Calculated properties

orthorhombic Rb₃NbS₂Te₂ (Fmm2) by PET-OMat-S (machine-learned potential) -> polycrystalline shear modulus in the Voigt-Reuss-Hill approximation 5.19 GPa, polycrystalline Young's modulus (Hill) 13.57 GPa, maximum zone-centre phonon frequency ω_max of the modelled cell 432.8 cm-1, Poisson's ratio νH in the Hill approximation 0.306, polycrystalline P-wave velocity 2.330 km/s, shear sound speed (polycrystalline) 1.231 km/s
KFeCl3 (C2/m) by PBEsol -> polycrystalline shear modulus in the Voigt-Reuss-Hill approximation 6.29 GPa, polycrystalline Young's modulus (Hill) 16.28 GPa, max. atomic spin moment ms 3.306 μ_B, Poisson's ratio νH in the Hill approximation 0.294, polycrystalline P-wave velocity 2.922 km/s, shear sound speed (polycrystalline) 1.579 km/s [experiment: KFeCl3 (Pnma): ordered moment 4.1 μB (for Fe, 4.2 K, neutron powder diffraction)]
monoclinic Pb₃Zr₂SnO₉ (Cm) by MACE-MPA-0 (machine-learned potential) -> polycrystalline shear modulus in the Voigt-Reuss-Hill approximation 48.46 GPa, polycrystalline Young's modulus (Hill) 127.3 GPa, maximum zone-centre phonon frequency ω_max of the modelled cell 722.8 cm-1, Poisson's ratio νH in the Hill approximation 0.314, polycrystalline P-wave velocity 4.763 km/s, shear sound speed (polycrystalline) 2.481 km/s
InSbTe2S (Cm) by PET-OMat-S+D3(BJ) (machine-learned potential) -> polycrystalline shear modulus in the Voigt-Reuss-Hill approximation 13.70 GPa, polycrystalline Young's modulus (Hill) 36.25 GPa, maximum zone-centre phonon frequency ω_max of the modelled cell 246.8 cm-1, Poisson's ratio νH in the Hill approximation 0.323